Calculated properties

DFT-PBE predicts that Pd [Fm-3m] has a bulk modulus of 171 GPa. Experimentally, Pd (Fm-3m) has a bulk modulus of 181 GPa (fcc, 298 K).
DFT-PBE predicts that Pb2TiSnO6 [Fm-3m, cubic] (under uniaxial strain of +1% in the [001] direction) has a calculated band gap of 2.5 eV.
GW (G₀W₀@PBE) predicts that PbTe [Fm-3m, cubic] has a calculated band gap of 1.0 eV. In the lab, it shows a band gap of 0.32 eV (298 K).
PET-OMat-S (machine-learned potential) predicts that B3Al3N4P2 [Cm, monoclinic] (remark: without LO-TO splitting) has a highest zone-center phonon of 1176 cm-1.
HSE06@PBE predicts that β-BiI [C2/m] has a calculated smallest direct gap of 1.138 eV. Experimentally, BiI (C2/m) has a band gap of 0.14 eV (ARPES on cleaved).
MS2 predicts that VWS2Se2 [P3m1, trigonal] has a calculated band gap of 0.0 eV.
GFN1-xTB (tight binding) predicts that Ti2O3 [R-3c, rhombohedral] has a volume of 9 Å³/atom. In the lab, Ti2O3 (R-3c) shows a volume of 10.44 Å³/atom (diffraction).
PET-OMat-S (machine-learned potential) gives LaBrCl2 [Pm, monoclinic] a volume of 29 Å³/atom.
DFT-PBEsol gives Li2ZrN2 [P-3m1, trigonal] (under uniaxial strain of +3% in the [11-20] direction) (remark: without LO-TO splitting) a highest zone-center phonon of 617 cm-1.
DFT-PBEsol gives β-Ag2Te [P21/c] (-0.8% biaxial strain in the (010) plane) (remark: doubtful) a density of states within about 0.4 eV of the Fermi level of 0.085 states/eV per atom.
DFT-PBE predicts that a 2D form of CdI2 (under an in-plane biaxial strain of +1%) has an energy relative to the unstrained cell of 0.991 meV/atom and a mean in-plane stress, positive in tension of 0.306 N/m.
PET-OMat-S (machine-learned potential) gives MoRuN2 [P63/mmc] a lowest optical phonon at the zone centre (negative if imaginary) of 72.67 cm⁻¹.